Computed values

According to PBE+D3, CsKPbO3 [No. 11] (remark: doubtful: it includes the strain energy of another functional's geometry) has a formation energy from the elements of -1.30 eV atom⁻¹.
At the PBE level, a sheet of Ge2NBr shows a formation energy from the elements of -0.06 eV atom⁻¹.
At the PET-OMat-S (machine-learned potential) level, Hf3Zr3C2N4 [No. 6] shows a formation energy from the elements of -1.57 eV atom⁻¹.
At the PBE level, Mn3Ir [No. 194] shows a formation energy from the elements of -0.16 eV atom⁻¹.
At the r2SCAN level, a 2D sheet of In5GaSe6 (remark: doubtful: it includes the strain energy of another functional's geometry) shows a formation energy from the elements of -0.66 eV atom⁻¹.
According to vdW-DF-cx, YCBr [No. 12] has a formation energy from the elements of -1.33 eV atom⁻¹.
At the r2SCAN level, TiCoPtAl [No. 47] (remark: doubtful: it includes the strain energy of another functional's geometry) shows a formation energy from the elements of -0.68 eV atom⁻¹.
According to PBE+D3(BJ), WTaS3Se [No. 6] has a formation energy from the elements of -0.95 eV atom⁻¹.
According to PBE, Ge4TeSe3 [No. 160] has a formation energy from the elements of -0.18 eV atom⁻¹.
At the PBE+rVV10L level, HfO2 [P42/nmc] (remark: doubtful: it includes the strain energy of another functional's geometry) shows a formation energy from the elements of -3.58 eV atom⁻¹. In the lab, HfO2 (P21/c) shows a formation enthalpy of -1145 kJ/mol (298 K, Barin thermochemical tables).
According to PW91, bulk Janus 3R-MoSSe (remark: doubtful: it includes the strain energy of another functional's geometry) has a formation energy from the elements of -0.76 eV atom⁻¹.
According to AM05, Na3AgGe2S6 [P1] (remark: doubtful: it includes the strain energy of another functional's geometry) has a formation energy from the elements of -0.61 eV atom⁻¹.
At the PBEsol level, In5As3Sb2 [I-4m2] shows a formation energy from the elements of -0.13 eV atom⁻¹.
According to PBE+D2, Sc2SeTe2 [No. 166] (remark: doubtful: it includes the strain energy of another functional's geometry) has a formation energy from the elements of -1.30 eV atom⁻¹.
According to LDA, ferroelectric LiNbO3 [No. 161] has a formation energy from the elements of -2.92 eV atom⁻¹. In the lab, LiNbO3 (R3c) shows a formation enthalpy of -1342 kJ/mol (rhombohedral, powder, 298 K, oxide melt solution calorimetry with thermochemical cycle).
At the TPSS level, a 2D sheet of WMoSO3 (remark: doubtful: it includes the strain energy of another functional's geometry) shows a formation energy from the elements of -1.62 eV atom⁻¹.
At the PBEsol level, SnPb2SeTe2 [No. 164] shows a formation energy from the elements of -0.40 eV atom⁻¹.
At the r2SCAN+rVV10 level, a 2D sheet of α-SnO (1L) shows a formation energy from the elements of -1.32 eV atom⁻¹.
According to AM05, TaTiZnSi [No. 69] has a formation energy from the elements of -0.35 eV atom⁻¹.
At the LDA level, In8P3As2Sb3 [Pm] (remark: doubtful: it includes the strain energy of another functional's geometry) shows a formation energy from the elements of -0.11 eV atom⁻¹.
According to r2SCAN, BaZrO3 [I4/mcm] has a formation energy from the elements of -3.60 eV atom⁻¹. When BaZrO3 (Pm-3m) is measured, the formation enthalpy is -3.6886 eV/atom (298 K).
At the PBEsol level, ZrSiC2 [R3m] shows a formation energy from the elements of 0.03 eV atom⁻¹.
At the PET-OMat-S (machine-learned potential) level, MgHgZn2S4 [No. 156] shows a formation energy from the elements of -0.77 eV atom⁻¹.
According to LDA, InGaN2 [No. 166] (remark: doubtful: it includes the strain energy of another functional's geometry) has a formation energy from the elements of -0.12 eV atom⁻¹.